Cd₅OS₄ (space group I4̄m2)
functional: DFT (r2SCAN)
volume: 23.1 Å³ per atom

Hf2Sn (space group Cmmm), +2% biaxial strain in the (100) plane
functional: HSEsol
volume: 21.4 Å³ per atom

Ba2IrZnN (space group P4/mmm)
functional: DFT-PBEsol
volume: 24.4 Å³ per atom

BSi₂P (space group I4̄2d)
functional: DFT-PBEsol
volume: 15.1 Å³ per atom

CaYS₂ (space group P4/mmm)
functional: TM
volume: 21.5 Å³ per atom

CsO₃I (space group R3m)
functional: DFT-PBEsol
volume: 19.5 Å³ per atom
measured: volume = 20.37 Å³/atom (296 K, diffraction)

AuCu2 (space group C2/m)
functional: hybrid DFT (HSE06)
volume: 14.0 Å³ per atom

Ti₂TaAl₃ (space group Cmmm)
functional: DFT (r2SCAN)
volume: 16.2 Å³ per atom

ordered Mg₀.₂₅Zn₀.₇₅O (space group Cmmm)
functional: DFT-PBEsol
volume: 9.7 Å³ per atom

InGaTlSb₃ (space group Cc)
functional: DFT (r2SCAN)
volume: 33.7 Å³ per atom

CaBi₂O₆ (space group P3̄1m)
functional: PBEsol+D3(BJ)
volume: 14.7 Å³ per atom

RbPbSbBr₂Cl₄ (space group C2)
functional: DFT-PBEsol
volume: 36.4 Å³ per atom